Computed values

At the r²SCAN+rVV10 and r²SCAN level, AlSbO3 (R-3) shows a mean longitudinal polar phonon of 84 meV. At the r²SCAN+rVV10 level, Nb4SiTe4 (Pbam) (300 K) (remark: metallic, and in good metals electrons carry most of the heat; the lattice part leaves out scattering by electrons, so may be too high) shows a lattice thermal conductivity of 7.6 W/(m K), an isotopically pure lattice thermal conductivity of 8.3 W/(m K), a lattice thermal conductivity in 100 nm grains of 3.9 W/(m K), a lattice thermal diffusivity of 5.2 mm²/s, an isochoric heat capacity of 1.46 MJ/(m³ K) and a heat capacity weighted anharmonic linewidth percent of frequency of 0.97. When it is measured, the thermal conductivity is 1.1 W/(m K) (polycrystal, 295 K, four-contact method). According to HSE06 + SOC, GaNi2Hf2Sb (I-42d) has a undoped Seebeck coefficient (a, 300 K) of -413 μV/K, a undoped Seebeck coefficient (a, 600 K) of -191 μV/K, a undoped Seebeck coefficient (a, 900 K) of -137 μV/K, a undoped Seebeck coefficient (c, 300 K) of 60 μV/K, a undoped Seebeck coefficient (c, 600 K) of -116 μV/K and a undoped Seebeck coefficient (c, 900 K) of -124 μV/K. At the r²SCAN level, CaCrO4 (I41/amd) (at 300 K) shows a cubic forces at classical thermal displacements percent of harmonic of 14, a four phonon percent of heat carrying phonons scattering of 18 and a tunnelling percent of conductivity of 7.